GGA-PBEsol gives Nb3MoN4 in P-6m2 a room-temperature resistivity of 34.5 μΩ-cm.
r²SCAN gives CoCuAl2 in Fm-3m a room-temperature resistivity of 10.0 μΩ-cm.
GGA-PBEsol gives Pt2GeSi in P4/mmm (on the lattice of Ru2GeSi) a room-temperature resistivity of 11.6 μΩ-cm.
As measured, unstrained ZrB2 (P6/mmm) has a resistivity of 9.2 μΩ cm (298 K). r²SCAN gives AlB2-type zirconium boride (+1% (10-10) biaxial strain) a room-temperature resistivity of 5.6 μΩ-cm.
GGA-PBEsol gives WMoCGe in P3m1 a room-temperature resistivity of 21.3 μΩ-cm.
Experiment gives Ga (Cmce) a resistivity of 14.9 μΩ cm (293 K). GGA-PBEsol gives elemental gallium in Cmce a room-temperature resistivity of 12.7 μΩ-cm.
GGA-PBEsol predicts that CsCl-type IrAl (2 GPa) has a room-temperature resistivity of 3.3 μΩ-cm.
GGA-PBEsol predicts that PdSe in P63/mmc has a room-temperature resistivity of 37.5 μΩ-cm.
In experiments on K (Im-3m) at ambient pressure, the resistivity is 6.15 μΩ cm (273 K). GGA-PBEsol gives bcc potassium metal (2 GPa) (remark: doubtful) a room-temperature resistivity of 1.2 μΩ-cm.
As measured, TiC (Fm-3m) has a resistivity of 52.5 μΩ cm (cubic). r²SCAN gives rock-salt TiC in Fm-3m a room-temperature resistivity of 11.8 μΩ-cm.
Measurements on Sc (P63/mmc) find a resistivity of 61 μΩ cm (295 K). GGA-PBEsol predicts that hcp Sc in P63/mmc has a room-temperature resistivity of 41.5 μΩ-cm.
r²SCAN gives Ru3Cu in P-6m2 a room-temperature resistivity of 10.3 μΩ-cm.
GGA-PBEsol predicts that L12 TaCo3 in Pm-3m has a room-temperature resistivity of 11.5 μΩ-cm.
In experiments on unstrained Al (fcc, Fm-3m), the resistivity is 2.65 μΩ cm (300 K). GGA-PBEsol gives aluminium in Fm-3m (-2% [001] uniaxial strain) a room-temperature resistivity of 2.3 μΩ-cm.
Measurements on Na (Im-3m) find a resistivity of 4.88 μΩ cm (298 K). GGA-PBEsol predicts that elemental sodium in C2/m has a room-temperature resistivity of 3.6 μΩ-cm.
In experiments on In (I4/mmm), the resistivity is 8.33 μΩ cm (273 K). r²SCAN predicts that body-centered tetragonal indium metal has a room-temperature resistivity of 10.3 μΩ-cm.
GGA-PBEsol predicts that HfMoSi in P3m1 has a room-temperature resistivity of 42.7 μΩ-cm.
GGA-PBEsol gives AgAl3 in Cmmm a room-temperature resistivity of 5.6 μΩ-cm.
In experiments on Pt2Si (I4/mmm), the resistivity is 35.2 μΩ cm (film, 295 K, four-point probe). GGA-PBEsol gives α-diplatinum silicide (+2.25% [100] uniaxial strain, lateral dimensions fixed) a room-temperature resistivity of 4.7 μΩ-cm.
As measured, unstrained Ir (fcc, Fm-3m) has a resistivity of 4.7 μΩ cm (298 K). GGA-PBEsol predicts that fcc iridium in Fm-3m (+3.6% [001] uniaxial strain) has a room-temperature resistivity of 5.0 μΩ-cm.
GGA-PBEsol predicts that ordered W0.5Mo0.5Ge2 in P4/mmm (remark: doubtful) has a room-temperature resistivity of 36.6 μΩ-cm.
In the lab, unstrained LaCo2B2 (I4/mmm) shows a resistivity of 70 μΩ cm (polycrystal, 300 K, DC four-probe). GGA-PBEsol gives LaCo2B2 in I4/mmm (+2% [001] uniaxial strain) a room-temperature resistivity of 21.5 μΩ-cm.
In experiments on unstrained NiAs (niccolite, P63/mmc), the resistivity is 200 μΩ cm (natural mineral sample). r²SCAN gives nickeline (nickel monoarsenide) in P63/mmc ((0001) plane strained biaxially by +2%, remaining dimensions unchanged) a room-temperature resistivity of 17.2 μΩ-cm.
GGA-PBEsol gives scandium(II) hydride in Fm-3m (keeping the TiH2 lattice) a room-temperature resistivity of 6.9 μΩ-cm.
GGA-PBEsol predicts that HfZrCO in P4/mmm (keeping the HfZrCN lattice) has a room-temperature resistivity of 20.6 μΩ-cm.
When unstrained Ti (hexagonal, P63/mmc) is measured, the resistivity is 41.7 μΩ cm. GGA-PBEsol predicts that fcc titanium (+0.8% (111) biaxial strain) has a room-temperature resistivity of 37.1 μΩ-cm.
Experimentally, unstrained AuSn (P63/mmc) has a resistivity of 8 μΩ cm (298 K). GGA-PBEsol predicts that δ-AuSn in P63/mmc (+3% biaxial strain in the (11-20) plane) has a room-temperature resistivity of 11.5 μΩ-cm.
GGA-PBEsol gives NbW in Pm-3m (1 + 1 superlattice) a room-temperature resistivity of 4.0 μΩ-cm.
In experiments on unstrained Cu (Fm-3m), the resistivity is 1.75 μΩ cm (not hard-drawn). r²SCAN gives Cu in Fm-3m (-1.5% biaxial strain in the (001) plane) a room-temperature resistivity of 1.7 μΩ-cm.
GGA-PBEsol gives ordered Hf0.25Zr0.75N in P4/mmm a room-temperature resistivity of 12.0 μΩ-cm.
Experiment gives unstrained TiAl (phase not stated) a resistivity of 48.5 μΩ cm (fused sample). GGA-PBEsol gives gamma-TiAl in P4/mmm (-2.4% uniaxial strain along [110], other dimensions held) a room-temperature resistivity of 18.9 μΩ-cm.
GGA-PBEsol predicts that fluorite-type PtSn2 in Fm-3m (+3% [111] uniaxial strain, lateral dimensions fixed) has a room-temperature resistivity of 13.0 μΩ-cm.